crystal	space group	system	method	remark	result	measured
LaY3Te4	Cmmm	neutral La vacancy, 32-atom cell	MVS	-	density of states within about 0.4 eV of the Fermi energy 0.529 states/eV per atom	-
Ta₂Sn₃S₂Se₈	P3m1	-	SCAN+rVV10	-	density of states within about 0.4 eV of the Fermi energy 0.297 states/eV per atom	-
TaW₄(100) surface	I4/m	7.1 Å thin film	DFT (LDA)	doubtful: it includes the strain energy of another functional's geometry	E_surf 4.23 J/m2	-
Pt5Se9Te	Cm	-	rVV10	-	calculated VBM–CBM gap 0.00 eV	-
SrAu₄As₂	P4₂/mnm	neutral gold-on-arsenic antisite (Au_As), 28-atom supercell, elemental reference states	PET-OMat-S (machine-learned potential)	-	energy of formation -0.06 eV	-
Ba3Cr2O8	R-3m	Sr substituting for Ba (6-fold site), 1 in 6	DFT-PBEsol	doubtful: the cells may differ in a second way, such as a distortion that only some of them made, so their differences needn't come from the stated change	density of states within about 0.4 eV of the Fermi energy 0.399 states/eV per atom	-
CoPt₃Ni₃	R3m	-	EAM (force field)	-	C44 58.24 GPa; Poisson's ratio (Hill) 0.359; vL (polycrystal) 4.219 km s⁻¹; vt (polycrystal) 1.980 km s⁻¹; elastic Debye temperature θD 284.9 K	-
ordered Mg₀.₅Cd₀.₂₅Hg₀.₂₅Se	I4̄2m	bismuth atom occupying a mercury lattice site (Bi_Hg), 1 out of 4	DFT-r2SCAN	-	calculated maximum gap around the Fermi energy 1.375 eV; calculated ε(lowest unoccupied) − ε(highest occupied) 0.000 eV	-
Ba2La4As3N2	I4/mmm	-	DFT-PBEsol	-	mean atomic volume 27.3 Å^3/atom	-
Li₂MnZrSe₄	P2/m	neutral zirconium-on-lithium antisite (Zr_Li) (site 1 of 2), 32-atom supercell, elemental reference states	DFT-PBEsol	not the ground state	energy of formation -0.05 eV	-
HfSnGe2O8	Cmmm	-	r2SCAN+rVV10	-	electron band mass 0.30 m₀	-
ordered Hf₀.₃₇₅Zr₀.₃₇₅Ti₀.₂₅N	Cm	neutral zirconium-site vacancy (V_Zr) (site 2 of 3), supercell size: 48 atoms	DFT-r2SCAN	-	average outward displacement of the defect's nearest neighbors 0.072 Å; maximum atomic displacement in the host lattice 0.140 Å	-
HfCoNiGa(110) surface	F4̄3m	4.2 Å thin film	DFT-HSE06	-	net spin moment 0.21 μB/atom	-
TiPt₈	I4/mmm	gold atom occupying a platinum lattice site (Au_Pt) (next to 11 Pt and 1 Ti), Au doping level: 6.25%	DFT-PBEsol	-	density of states within about 0.4 eV of the Fermi energy 0.801 states/eV per atom	-
CoPt2Ni3	P3m1	-	PET-OMat-S (machine-learned potential)	-	bulk modulus B0 212 GPa	-
LaPdGa4	Cmcm	-	PET-OMat-S (machine-learned potential)	-	isotropic shear modulus μ (Hill approximation) 34.71 GPa; Young's modulus (Voigt–Reuss–Hill average) 89.57 GPa; Poisson's ratio (Hill) 0.290; vL (polycrystal) 4.011 km s⁻¹; vt (polycrystal) 2.180 km s⁻¹; elastic Debye temperature θD 267.4 K	-
half-Heusler ZrPdGe(110) surface	F4̄3m	4.3 Å thin film	DFT (LDA)	-	valence band maximum below the vacuum level 4.27 eV	-
LiCaBi(100) surface	Pnma	3.8 Å thin film	DFT-r2SCAN	-	calculated Eg^dir 1.284 eV	-
beta-B₃Si	-	-	B1WC	-	calculated maximum gap around the Fermi energy 2.218 eV; calculated ε(lowest unoccupied) − ε(highest occupied) 2.218 eV	band gap = 2.0 eV (diffuse reflectance)
MoPd₆Zn	P4/mmm	neutral boron interstitial defect (Bᵢ), supercell size: 32 atoms	DFT-PBEsol	-	density of states within about 0.4 eV of the Fermi energy 0.578 states/eV per atom	-
RbSrSb(100) surface	P4/nmm	5.6 Å thin film	DFT-r2SCAN	-	E_surf 0.34 J/m2	-
Ag₂CdSnS₂Se₂	Fmm2	bromine atom occupying a sulfur lattice site (Br_S), 1 out of 8	DFT-r2SCAN	-	calculated maximum gap around the Fermi energy 0.275 eV; calculated ε(lowest unoccupied) − ε(highest occupied) 0.000 eV	-
Nb2W2CN3	P3m1	Bi substituting for W (site 1 of 4), 8.33% Bi	DFT-r2SCAN	-	density of states within about 0.4 eV of the Fermi energy 0.265 states/eV per atom	-
kagome FeGe(101̄1) surface	-	4.8 Å thin film	DFT-HSE06	-	calculated VBM–CBM gap 0.00 eV	bulk FeGe (hexagonal kagome (CoSn type), P6/mmm): band gap = 0 eV (metallic, no gap)
SrMgZn₃O₅	Cm	-	MACE-MPA-0 (machine-learned potential)	-	formation enthalpy -1.93 eV atom⁻¹	-
MoRh3Al2	P4/mmm	-	DFT-r2SCAN	-	unit-cell parameter a 2.867 Å; cell length c 9.943 Å; calculated density 9.316 g/cm³; mean distance to the closest neighbouring atom 2.585 Å; average distance between Mo and its 12 nearest neighbours 2.793 Å	-
ordered Ba₀.₅Ca₀.₅O₁₀	I4/mmm	-	SevenNet-l3i5 (machine-learned potential)	doubtful: it includes the strain energy of another functional's geometry	ΔE_mix vs. P4/mmm BaO₁₀ and P4/mmm CaO₁₀ -13.47 meV/atom	-
Nb₅Se₄	I4/m	cobalt atom occupying a niobium lattice site (Co_Nb) (12-fold site), 1 out of 15	DFT-r2SCAN	-	unit-cell parameter a 9.910 Å; cell length c 3.427 Å; mean distance between the dopant and its 12 nearest neighbours 2.838 Å; relative variation of the volume per atom -1.332 %	-
LaRhPdP₂(100) surface	P4/nmm	8.4 Å thin film	DFT-HSE06	-	density of states within about 0.2 eV of the Fermi energy 0.420 states/eV per atom	-
rocksalt ScS	Fm3̄m	tantalum atom occupying a scandium lattice site (Ta_Sc), 1 out of 16	optPBE-vdW	-	substitution energy E_sub 3.58 eV	-
MnFe₂Ni₃	P4/mmm	copper atom occupying a nickel lattice site (Cu_Ni) (site 3 of 4), Cu doping level: 8.33%	DFT-PBEsol	-	density of states within about 0.4 eV of the Fermi energy 1.040 states/eV per atom; spin polarisation of the electronic states near the Fermi level 1.33 %; total spin magnetic moment of the cell 31.05 μB; largest atomic spin magnetic moment 2.546 μB	-
Sc₄FeRh₃	I4/mmm	neutral rhodium-site vacancy (V_Rh) (site 1 of 2), 32-atom supercell, elemental reference states	DFT-HSE06	doubtful: it includes the strain energy of another functional's geometry	energy of formation 3.81 eV	-